We ran PET-MAD-S 1.6 (machine-learned potential) on In4NPAs2 in Cm ((001) biaxial strain, ε = +2%) and found that its volume is 24 Å³ per atom.
When GeSiO4 in P63 ((0001) biaxial strain, ε = -3%) is calculated with CHGNet 0.3.0+D3(BJ) (machine-learned potential), the volume is 16 Å³ per atom.
We ran DFT-PBEsol on TiTaGeSi3 in C222 ((010) biaxial strain, ε = -4.5%) and found that its volume is 13 Å³ per atom.
When TaMnGe4 in C2/m is calculated with DFT-PBEsol, the volume is 15 Å³ per atom.
We ran DFT-PBE on Ba2H3NO6 in P-62m and found that its volume is 14 Å³ per atom. In experiments on it, the volume is 13.09 Å³/atom (150 K, diffraction).
We ran DFT-PBE on Sr2MgWO6 in I4/m (-1% biaxial strain in the (001) plane) and found that its volume is 13 Å³ per atom.
When Al2NP in R3m is calculated with DFT-PBEsol, the volume is 15 Å³ per atom.
When Sn3Ge5 in P-43m is calculated with DFT-PBE, the volume is 28 Å³ per atom.
When Li2TaNbO6 in I4mm ((001) biaxial strain, ε = +1.5%) is calculated with DFT-PBEsol, the volume is 13 Å³ per atom.
We ran DFT-PBE on PtNi7Si8 in Cm (uniaxial [010] strain of +3%) and found that its volume is 13 Å³ per atom.
We ran PBE+D3(BJ) on Li2O (lithia) in Fm-3m and found that its volume is 8 Å³ per atom. As measured, it has a volume of 8.22 Å³/atom (diffraction).
We ran CHGNet 0.3.0 (machine-learned potential) on Zr2TiPtSi4 in Pm (+2% biaxial strain in the (100) plane) and found that its volume is 17 Å³ per atom.
When YGa4AlN6 in P3m1 is calculated with DFT-PBE, the volume is 13 Å³ per atom.
We ran DFT (LDA) on Sr3Ti2HfO9 in P4/mmm and found that its volume is 12 Å³ per atom.
When Th3Si2 in P4/mbm ((100) biaxial strain, ε = +1%) is calculated with DFT (r2SCAN), the volume is 26 Å³ per atom. In experiments on unstrained Th3Si2 (P4/mbm), the volume is 25.50 Å³/atom (diffraction).
We ran DFT-PBEsol on Ge2ScSb3Te4Se4 in Cm and found that its volume is 28 Å³ per atom.